triclinic Rh$_{2}$CoZn$_{5}$ (P$\bar{1}$) was studied in DFT-PBE, where its volume equals 14.5 Å³ per atom.

hexagonal KMgScH$_{6}$ (P$\bar{6}$m2) was studied in MACE-MPA-0 (machine-learned potential), where its volume equals 10.2 Å³ per atom.

rhombohedral BVC$_{2}$ (R3m) was studied in DFT-PBE, where its volume equals 9.0 Å³ per atom.

Within DFT-PBE, tetragonal Sr$_{2}$BiNbO$_{6}$ (P4/mmm) is found to have a volume of 15.6 Å³ per atom.

trigonal HfMoS$_{3}$Te (P3m1) was studied in r2SCAN+rVV10, where its volume equals 21.4 Å³ per atom.

tetragonal NiSi$_{3}$P$_{4}$ (I$\bar{4}$2m) (ε$_{biax}$ = +0.75% in the (110) plane) was studied in SevenNet-l3i5+D3(BJ) (machine-learned potential), where its volume equals 17.2 Å³ per atom. Experimentally, unstrained NiSi3P4 (I-42m) has a volume of 17.22 Å³/atom (diffraction).

Within DFT-r2SCAN, orthorhombic Pt$_{3}$ZnO$_{6}$ (Cmmm) is found to have a volume of 11.3 Å³ per atom.

Within CHGNet 0.3.0 (machine-learned potential), NaCuSe (P4/nmm) (+2% uniaxial strain along [110]) is found to have a volume of 19.3 Å³ per atom. In experiments on unstrained NaCuSe (P4/nmm), the volume is 19.11 Å³/atom (diffraction).

cubic NaTaO3 (Pm-3m) (at 8 GPa) was studied in DFT (LDA), where its volume equals 11.7 Å³ per atom. In the lab, NaTaO3 (Pm-3m) at ambient pressure shows a volume of 12.15 Å³/atom (diffraction).

monoclinic Y$_{2}$AlBN$_{4}$ (Cm) was studied in DFT-r2SCAN, where its volume equals 13.2 Å³ per atom.

monoclinic Ni$_{4}$Sn$_{3}$Si (Pm) was studied in DFT-PBEsol, where its volume equals 15.2 Å³ per atom.

AgAlS2 (R3m) was studied in DFT-PBEsol, where its volume equals 18.0 Å³ per atom. When AgAlS2 (P3m1) is measured, the volume is 18.14 Å³/atom (diffraction).

Within DFT-PBEsol, orthorhombic GaAlAsSb (Pmm2) is found to have a volume of 26.3 Å³ per atom.

Within DFT-PBEsol, orthorhombic magnesium aluminium oxide (Imma) is found to have a volume of 9.3 Å³ per atom. Experimentally, MgAl2O4 (Fd-3m) has a volume of 9.42 Å³/atom (diffraction).

Within PET-MAD-S 1.6+D3(BJ) (machine-learned potential), chalcopyrite silver selenogallate (I$\bar{4}$2d) (ε$_{biax}$ = +4.5% in the (001) plane) is found to have a volume of 24.7 Å³ per atom. Experiment gives unstrained AgGaSe2 (I-42d) a volume of 24.26 Å³/atom (diffraction).

Y2TaNbO8 (P2) (at 12 GPa) was studied in DFT-PBE, where its volume equals 11.6 Å³ per atom.